DFT results

At the SCAN level, BaPd2Au [#166] shows an electronic density of states near the Fermi level (within about 0.2 eV) of 0.342 states/eV per atom and a mean Fermi velocity ⟨v_F⟩ of 8.284 10⁵ m/s.
According to SCAN+rVV10, Fr2KLuI6 [#225] has an E_form of -1.84 eV per atom.
At the SevenNet-0 (machine-learned potential) level, CdCuOS [#129] ((100) plane strained biaxially by -1.5%) shows a frequency of the lowest Γ-point optical mode (negative values denote imaginary frequencies) of 27.74 cm⁻¹.
According to r²SCAN, RbSbTe2 [#166] has an E_form of -0.61 eV per atom.
At the HISS level, In3Al3NP5 [#156] (external pressure of 3 GPa) shows a theoretical energy gap of 0.70 eV.
According to HSE12s, FeMn3B2 [Fmm2] (+2% biaxial strain in the (001) plane) has an electronic density of states near the Fermi level (within about 0.2 eV) of 0.292 states/eV per atom, an E_strain of 14.48 meV per atom and a mean in-plane stress (negative in compression) of 13.33 GPa.
At the r²SCAN level, Na2Ni2PdSe4 [#12] shows a hole conductivity effective mass (directional harmonic mean) of 1.267 mₑ, a largest normal-mode wavenumber at the simulation cell's Brillouin-zone center of 309.2 cm⁻¹ and a mixing enthalpy with respect to Fmmm Na2Pd3Se4 and Fmmm Na2Ni3Se4 of -3.802 meV per atom.
According to HSE06, Pt2AgGa [#123] has an electronic density of states near the Fermi level (within about 0.2 eV) of 0.178 states/eV per atom, a mean Fermi velocity ⟨v_F⟩ of 12.61 10⁵ m/s, a shear modulus (VRH average) of 57.75 GPa, a Young's modulus E in the Hill approximation of 155.4 GPa, a c11 of 276.8 GPa and a c12 of 101.3 GPa.
According to PBEsol, SrMg2AsP [#156] (superlattice with a 1 + 1 repeat) has a theoretical energy gap of 1.26 eV.
At the MACE-MPA-0 (machine-learned potential) level, CaScCu2Ge2 [#164] shows an E_form of -0.57 eV per atom.
According to DD-r2SCANH, Zn2STe [#160] (applied [0001]–[1-100] shear of +1.8%) has a theoretical energy gap of 1.56 eV. Experiment gives unstrained ZnS0.5Te0.5 (alloy) a band gap of 2.36 eV.
According to AM05, CuAuSb4 [#43] has an electronic density of states near the Fermi level (within about 0.4 eV) of 0.426 states/eV per atom and a mixing enthalpy with respect to Pnnm CuSb2 and Pnnm AuSb2 of -1.623 meV per atom.
According to r²SCAN, HfZr2MoN4 [#187] has a ρ(300 K) of 127.3 μΩ·cm.
At the r²SCAN level, Ta2HfAl9 [Fmmm] shows an E_form of -0.39 eV per atom.
At the PBEsol+SOC level, Ni3Co2Cu [P-3m1] shows an electronic density of states near the Fermi level (within about 0.2 eV) of 1.716 states/eV per atom, a largest local spin magnetic moment μ_spin of 1.754 Bohr magnetons and a magnitude of the largest atomic orbital magnetic moment of 0.113 Bohr magnetons.
At the HISS level, tetragonal HfO2 shows a volume of 10.9 Å³/atom. Experiment gives HfO2 (P21/c) a volume of 11.53 Å³/atom (diffraction).
According to HSE06, Ti2Cu5Pd [#139] has a theoretical energy gap of 0.00 eV.
According to LDA, CdMgSSe [#160] ((0001) plane strained biaxially by -0.75%) has a volume of 24.4 Å³/atom.
At the PBEsol level, GaN [#136] shows a B_0 of 176 GPa. As measured, GaN (hexagonal, P63mc) has a bulk modulus of 188 GPa.
According to LDA, SnCd3SSe3 [#160] has a volume of 22.1 Å³/atom.
According to optB88-vdW, TaPt2 [#63] (uniaxial ε_[100] = +1.5%, ε_⊥ = 0) has an electronic density of states near the Fermi level (within about 0.2 eV) of 0.421 states/eV per atom, an E_strain of 4.342 meV per atom and a stress along the uniaxial loading direction (positive for tension) of 5.734 GPa.
According to SevenNet-l3i5 (machine-learned potential), YNi6P4 [#187] has a volume of 12.5 Å³/atom.
According to PBEsol, Ag10InSn [#12] ((001) plane strained biaxially by -3%) has a frequency of the lowest Γ-point optical mode (negative values denote imaginary frequencies) of 60.07 cm⁻¹.
According to AM05, NaLi2Ce3S6 [#12] has a largest local spin magnetic moment μ_spin of 0.902 Bohr magnetons.
At the r²SCAN level, MnCu2Al [#225] (at the lattice parameters of MnNi2Al) shows an average nearest-neighbour interatomic distance of 2.496 Å and an average nearest-neighbor distance at the 8-coordinate Cu site of 2.496 Å.
At the HSE06 level, Sn4SSe2Te [#12] shows a volume of 27.7 Å³/atom.
According to r2SCAN+D4, RbZn2BO3Cl2 [R32] has a theoretical energy gap of 4.39 eV. In the lab, RbZn2BO3Cl2 (R32) shows an optical gap of 6.26 eV (UV absorption).
At the TPSS level, CrPd2Ni3P3 [#38] (remark: doubtful: it includes the strain energy of another functional's geometry) shows a mixing enthalpy with respect to P-62m PdNiP and P-62m CrNiP of -21.57 meV per atom.
At the r2SCAN+rVV10 level, Cu2GaIn3 [#115] shows an electronic density of states near the Fermi level (within about 0.2 eV) of 0.314 states/eV per atom.
According to LDA, SrCdSi [#119] (remark: doubtful: it includes the strain energy of another functional's geometry) has an E_form of -0.37 eV per atom.
At the HISS level, VTiCN [#160] (external pressure of 7.5 GPa) shows an electronic density of states near the Fermi level (within about 0.2 eV) of 0.273 states/eV per atom and a mean Fermi velocity ⟨v_F⟩ of 6.191 10⁵ m/s.
At the HSE06 level, MgScHf [#129] shows a volume of 23.3 Å³/atom.